Computed values

| Crystal | Space group | Functional | V/N [Å³/atom] | measured |
|---|---|---|---|---|
| monoclinic RbK3In2Br6 | C2/m | r2SCAN+rVV10 | 36.0 | - |
| cubic Ra$_2$OsH$_6$ | Fm-3m | r2SCAN | 15.8 | - |
| trigonal Cs$_3$Tl$_2$NpF$_9$ | P-3m1 | r2SCAN+U | 25.0 | - |
| monoclinic C$_5$H$_5$BBrF$_4$N | C2/c | r2SCAN+rVV10 | 11.5 | volume = 12.44 Å³/atom (273 K, diffraction) |
| triclinic C$_{24}$H$_{18}$N$_6$ | P-1 | r2SCAN+rVV10 | 9.6 | volume = 10.20 Å³/atom (298 K, diffraction) |
| Rb3(B12H12)At | R-3m | r2SCAN | 13.2 | - |
| monoclinic Cs$_3$LaEr$_2$Se$_6$ | C2/m | r2SCAN+rVV10 | 32.7 | - |
| triclinic C$_{17}$H$_{14}$Cl$_2$O$_3$ | P-1 | r2SCAN+rVV10 | 9.9 | - |